Calculated properties

Calculations on YFeAsS in P4/nmm (ferromagnetic (110) sheets with alternating magnetization) with GGA-PBE yield a V/N of 19.7 Å³/atom. As measured, ZrTe (P-6m2) has a volume of 23.68 Å³/atom (diffraction). Calculations on ZrTe in Fm-3m with GGA-PBEsol yield a V/N of 24.2 Å³/atom. Calculations on NiZr2Si4 in Cmcm with GGA-PBE yield a V/N of 15.9 Å³/atom. With MACE-MPA-0 (machine-learned potential), we obtain for PtAg5 in P-3m1 a V/N of 17.4 Å³/atom. With GGA-PBE, we obtain for Au2BiSbS4 in Cc (+1% uniaxial strain along [001]) a V/N of 34.1 Å³/atom. Experiment gives BaNiS2 (P4/nmm) a volume of 21.82 Å³/atom (diffraction). Calculations on BaNiS2 in P4/nmm with PET-OMat-S (machine-learned potential) yield a V/N of 22.0 Å³/atom. In the lab, unstrained BaTiO3 (P4mm) shows a volume of 12.86 Å³/atom (diffraction). With PET-OMAD-S (machine-learned potential), we obtain for tetragonal perovskite BTO ((001) in-plane biaxial strain of -1.5%) a V/N of 12.7 Å³/atom. Calculations on RuTiBa2O6 in P4/mmm with MACE-MPA-0 (machine-learned potential) yield a V/N of 13.3 Å³/atom.